Calculated properties

AlGaBAs3 (P3m1, no. 156), +3% biaxial strain in the (0001) plane, other dimensions held | DFT (PBEsol) | E(ε) − E(0): 19.48 meV per atom | mean in-plane stress σ∥ (positive = tensile): 4.990 GPa
HfRb2Cl2I4 (C2/m, no. 12), +1% uniaxial strain along [100] | HSEsol | calculated E_gap: 3.25 eV
BaAs2 (C2/c, no. 15) | MS1 (remark: doubtful) | formation energy per atom: -0.87 eV atom⁻¹
Ba2AgAuAs2 (P-6m2) | DFT (PBEsol) | min. optical phonon freq. at Γ (imag. as negative): 57.75 1/cm
W2ZrN3 (R32, no. 155), on the lattice of TiW2N3 | HSE03+SOC | DOS within ~0.4 eV of EF: 0.278 states/eV per atom
InGa2B2Bi5 (R3m, no. 160) | DFT (PBEsol) | B0: 49 GPa
AuYSr2O6 (Fm-3m, no. 225) | MACE-MPA-0 (machine-learned potential) | longitudinal sound speed in the polycrystalline material: 5.649 km s⁻¹ | vt (polycrystal): 2.867 km s⁻¹ | θD from the mean sound velocity: 391.9 K
AlB3N4 (P-4m2, no. 115) | evGW0@r2SCAN | calculated E_gap: 5.01 eV
RbSbO2 (C2/c, no. 15) | DFT (PBEsol) | calculated E_gap: 2.15 eV
Au4Pd2Ba (I4/mmm, no. 139) | HSE12 | calculated E_gap: 0.00 eV
K2SnH6 (P-3m1) | DFT-LDA | C13: 13.55 GPa | C33: 42.47 GPa | C44: 16.47 GPa | Hill-averaged Poisson ratio: 0.230 | longitudinal sound speed in the polycrystalline material: 4.085 km s⁻¹ | vt (polycrystal): 2.419 km s⁻¹
InKO2 (R3m, no. 160) | HSEsol | average volume per atom: 14.2 Å³ per atom
Ir3Cu (Cmmm, no. 65), -2.4% uniaxial strain along [100] | r2SCAN meta-GGA | DOS within ~0.2 eV of EF: 1.377 states/eV per atom | avg. Fermi velocity vF: 3.597 10⁵ m/s | E(ε) − E(0): 9.203 meV per atom | uniaxial normal stress (compression negative): -9.346 GPa
InRuZr2 (P4/mmm, no. 123), at 4 GPa | PET-OMAD-S (machine-learned potential) | min. optical phonon freq. at Γ (imag. as negative): 97.13 1/cm
InAlCdGeSbAs3 (P1, no. 1) | OFR2 | average volume per atom: 26.5 Å³ per atom
Ti2TaHfN4 (I4/mmm, no. 139) | N12 | average volume per atom: 10.0 Å³ per atom
SC16 GaAs | BEEF-vdW | average volume per atom: 22.4 Å³ per atom [experimental value: GaAs (F-43m): volume 22.59 Å³/atom (diffraction)]
MgCd3Te4 (Pmm2), +2.4% shear strain between [001] and [010] | PET-OMat-S (machine-learned potential) | E(ε) − E(0): 1.123 meV per atom | shearing stress (τ): 0.426 GPa
SrGeN2O8 (C2/m) | AM05 | electron effective mass m*: 0.67 m₀
AgTlTe (P-6m2) | WC (remark: doubtful: it includes the strain energy of another functional's geometry) | energy relative to the Pnma phase: 60.74 meV per atom
PbRb2BrI3 (Immm, no. 71) | r2SCAN meta-GGA | formation energy per atom: -1.49 eV atom⁻¹
ZrHfSe2Te2 (P-3m1, no. 164), -0.5% biaxial strain in the (0001) plane | r2SCAN+D3(BJ) | min. optical phonon freq. at Γ (imag. as negative): 21.65 1/cm
BeCd3TeS3 (R3m) | HSE12 | θD from the mean sound velocity: 254.3 K
BiIn4Sb3 (P-43m, no. 215) | revTPSS (remark: doubtful: it includes the strain energy of another functional's geometry) | ΔH_mix relative to InSb (F-43m) and InBi (F-43m): 4.036 meV per atom